{"formula": "ScMn2AlC", "sg": "P4/mmm, #123", "case": "spin-polarized, FM", "xc": "MS2", "magnetic moment per atom [μ_B/atom]": 0.55}
{"formula": "magnetite (iron(II,III) oxide)", "sg": "Fd-3m, #227", "case": "under biaxial strain of -1.6% in the (001) plane", "xc": "PBE", "magnetic moment per atom [μ_B/atom]": 0.57, "experimental value": "unstrained Fe3O4 (Fd-3m): saturation moment per atom 0.586 μB (approximate)"}
{"formula": "Sr2Fe2OS2F2", "sg": "I4/mmm", "case": "+1% uniaxial strain along [100]", "xc": "revTPSS", "magnetic moment per atom [μ_B/atom]": 0.88}
{"formula": "RuNi2Ga", "sg": "Fm-3m", "case": "at 12 GPa", "xc": "PBEsol", "magnetic moment per atom [μ_B/atom]": 0.26}
{"formula": "CoPtCu", "sg": "P3m1, #156", "xc": "SCAN", "magnetic moment per atom [μ_B/atom]": 0.71}
{"formula": "NaLaRu2O6", "sg": "Fm-3m, #225", "xc": "PBEsol", "magnetic moment per atom [μ_B/atom]": 0.29}
{"formula": "MnPS3 (manganese phosphorus trisulfide)", "sg": "C2/m, #12", "xc": "rVV10", "remark": "not the ground state", "magnetic moment per atom [μ_B/atom]": 1.00}
{"formula": "Fe6CoNi", "sg": "P4/mmm", "xc": "LDA", "magnetic moment per atom [μ_B/atom]": 2.16}
{"formula": "Ta4Mo2RuCo", "sg": "R-3m", "case": "-2% biaxial strain in the (0001) plane", "xc": "PBE", "magnetic moment per atom [μ_B/atom]": 0.14}
{"formula": "MnCuPtGa", "sg": "F-43m, #216", "xc": "PBE", "magnetic moment per atom [μ_B/atom]": 0.96}
{"formula": "Cs2LiFe3F12", "sg": "C2/m, #12", "xc": "PBE+U", "magnetic moment per atom [μ_B/atom]": 0.28}
{"formula": "Li3Fe3NbO8", "sg": "R-3m, #166", "xc": "PBE", "magnetic moment per atom [μ_B/atom]": 0.93}
{"formula": "MoVS4", "sg": "P-6m2, #187", "case": "under biaxial strain of -0.8% in the (0001) plane", "xc": "PBE+D3(BJ)", "magnetic moment per atom [μ_B/atom]": 0.12}
{"formula": "LuTbMn4", "sg": "F-43m, #216", "xc": "PBEsol", "magnetic moment per atom [μ_B/atom]": 0.68}
{"formula": "bcc Fe", "sg": "Im-3m", "xc": "PBE", "magnetic moment per atom [μ_B/atom]": 2.18, "experimental value": "saturation moment per atom 2.22 μB (magnetization)"}
{"formula": "FeMn2CGa", "sg": "P4/mmm, #123", "xc": "LDA", "magnetic moment per atom [μ_B/atom]": 0.64}